Simulation summary

crystal  symmetry  system  functional  result  experiment
InP  -  -  BEEF-vdW  TO phonon at Γ 283 cm⁻¹  zone-centre TO phonon 308 cm⁻¹ (single crystal, 298 K, Raman scattering)
antifluorite Mg2Sn  -  -  r²SCAN  lattice constant a 6.761 Å  a = 6.77 Å (fluorite type)
RhSi  P2_1/c  -  r²SCAN  volume 13.2 Å³ per atom  volume 13.04 Å³/atom (diffraction)
pyrochlore KOs2O6  -  -  vdW-DF-cx  formation energy -1.27 eV per atom  -
orthorhombic I  Cmce  -  SCAN  lattice constant a 7.670 Å; lattice constant b 4.572 Å; lattice constant c 9.811 Å  a = 7.258, b = 4.783, c = 9.824 Å (293 K, selected crystallographic value, on the paper's own axes)
elpasolite Cs2NaFeCl6  -  -  r2SCAN0  computed band gap 4.38 eV  band gap 2.48 eV (cubic ordered double perovskite, single crystal, 90 K, optical absorption)
monoclinic NiWO4  -  -  revTPSS  formation energy -1.65 eV per atom  formation enthalpy -1128 kJ/mol (298 K)
NaInSe2  R-3m  structure from r2SCAN relaxation  HSE06 with spin-orbit coupling  computed least direct gap 1.99 eV  -
cubic Laves phase ScIr2  -  -  optB86b-vdW  lattice constant a 7.362 Å  a = 7.346 Å (C15 Cu2Mg type)
AlB2-type UB2  -  -  r2SCAN0  volume 11.3 Å³ per atom  volume 11.28 Å³/atom (diffraction)
YCo3B2  P6/mmm  -  revPBE  spin moment of Co 0.00 μB  -
Fe3Si  Fm-3m  -  PBE+D3  lattice constant a 5.547 Å  a = 5.655 Å (BiF3 type (D03))
Pb3(B3O7)(NO3)  Pnma  -  rev-vdW-DF2  computed band gap 3.00 eV  -
wolframite InTaO4  -  structure from r2SCAN relaxation  r2SCAN0  computed least direct gap 6.65 eV  -
NaCl  -  -  r2SCAN+D4  bulk modulus 28 GPa  bulk modulus 25 GPa (halite)
clinopyroxene LiCrGe2O6  P2_1/c  -  GGA-PBEsol  formation energy -1.85 eV per atom  -